DFT results

| crystal | space group | case | theory | remark | result | observed |
|---|---|---|---|---|---|---|
| H2TeO4 | P212121 | -2.25% biaxial strain in the (001) plane, other dimensions held | r²SCAN+D3(BJ) | - | calculated smallest direct gap 2.437 eV | - |
| BiFe2AlO6 | #146 | shear strain of +3.6% between the [1-100] and [0001] directions | hybrid DFT (HSE06) | - | calculated smallest direct gap 2.588 eV; largest spin moment on one atom 4.136 μB | - |
| SnGeSiN4 | P21/m | - | HSE06@PBE | - | calculated smallest direct gap 3.343 eV | - |
| ordered Sn0.25Ge0.25Si0.5O2 | #35 | ε_biax = -3% in the (001) plane | DFT-PBEsol | - | calculated smallest direct gap 2.768 eV | - |
| ordered InTe0.25Se0.25S0.5 | #156 | - | PBE+D3(BJ) | - | calculated smallest direct gap 0.235 eV | - |
| LiCuS | #194 | ε_biax = +1% in the (0001) plane | hybrid DFT (HSE06) | - | calculated smallest direct gap 1.699 eV | - |
| GeSi11 | #156 | - | DFT (LDA) | - | calculated smallest direct gap 0.883 eV | - |
| marcasite RuP2 | - | - | r²SCAN0 | - | calculated smallest direct gap 2.676 eV | - |
| InGe2SbSe5 | #156 | - | hybrid DFT (HSE06) | - | calculated smallest direct gap 0.885 eV | - |
| Cd4Se3S | P-43m | -0.5% biaxial strain in the (001) plane | HSE06@PBE | - | calculated smallest direct gap 1.387 eV | - |
| Sr2CaTi3O9 | #65 | -1% axial strain in the [010] direction | DFT-PBE | - | calculated smallest direct gap 2.251 eV | - |
| Zr3Si3N8 | #159 | - | MS2 | - | calculated smallest direct gap 2.450 eV | - |
| ordered Si0.5Ge0.5 | #187 | ε_biax = -0.5% in the (10-10) plane | HSE06@PBE | - | calculated smallest direct gap 1.044 eV | - |
| rock-salt BaS | - | 2 GPa | DFT (LDA) | - | calculated smallest direct gap 1.884 eV | BaS (NaCl type, Fm-3m) at ambient pressure: smallest direct gap = 3.94 eV (single crystal, 2 K, direct gap at X point) |
| ordered InP0.5As0.5 | #156 | - | GW (G0W0@PBE) | - | calculated smallest direct gap 0.615 eV | - |
| ordered W0.5Mo0.5Se2 | #187 | +2.25% equibiaxial strain in (0001), other strain components zero | B3PW91 | - | calculated smallest direct gap 2.068 eV | unstrained W0.5Mo0.5Se2 (alloy, P63/mmc): smallest direct gap = 1.6 eV (80 K, reflectance) |
| TeO3 | #167 | - | DFT (r2SCAN) | - | calculated smallest direct gap 1.980 eV | - |
| In3P2As | #44 | - | HSE06@PBE | - | calculated smallest direct gap 0.939 eV | - |
| CdAs2O6 | #162 | ε_biax = -1.5% in the (0001) plane | DFT-PBE | - | calculated smallest direct gap 2.784 eV | - |
| GeF2 | #62 | - | hybrid DFT (HSE06) | - | calculated smallest direct gap 5.380 eV | - |
| ordered Ge0.75Si0.25O2 | #12 | -2.4% axial strain in the [100] direction | GW (G0W0@PBE) | - | calculated smallest direct gap 4.721 eV | - |
| LaLuO3 | P21/m | - | HSE06@PBE | - | calculated smallest direct gap 6.024 eV | LaLuO3 (perovskite, Pnma): optical gap = 5.6 eV |
| berlinite (AlPO4) | - | ε_biax = -0.8% in the (11-20) plane | PBE0@PBE | - | calculated smallest direct gap 8.640 eV | - |
| BaO | #129 | - | hybrid DFT (HSE06) | - | calculated smallest direct gap 4.781 eV | BaO (NaCl type, Fm-3m): smallest direct gap = 3.98 eV (single crystal, 2 K, direct gap at X point) |
| Cu3AsS4 | #31 | - | hybrid DFT (HSE06) | - | calculated smallest direct gap 0.683 eV | smallest direct gap = 1.44 eV (optical and photocurrent spectra) |
| TiGeSi2N4O2 | P1 | - | LAK | - | calculated smallest direct gap 3.398 eV | - |
| TaMnCoAl | F-43m | - | DFT (LDA) | doubtful: the gap is so narrow that the bands may be crossed or inverted | calculated smallest direct gap 0.072 eV | - |
| cubic Li3Bi | - | - | DFT-PBEsol | - | calculated smallest direct gap 1.115 eV | - |
| LaAlO3 | #140 | - | HSE06@PBE | - | calculated smallest direct gap 5.352 eV | LaAlO3 (R-3c): band gap = 5.6 eV (single crystal, optical measurement) |
| Tl2MoO6 | #162 | - | vdW-DF-C09 | - | calculated smallest direct gap 0.932 eV | - |
| WGeO4 | #52 | ε_biax = -1% in the (010) plane | HSE06@PBE | - | calculated smallest direct gap 2.186 eV | - |
| BaNaAgSnSe4 | #5 | 2 GPa | PBEsol0 | - | calculated smallest direct gap 2.635 eV | - |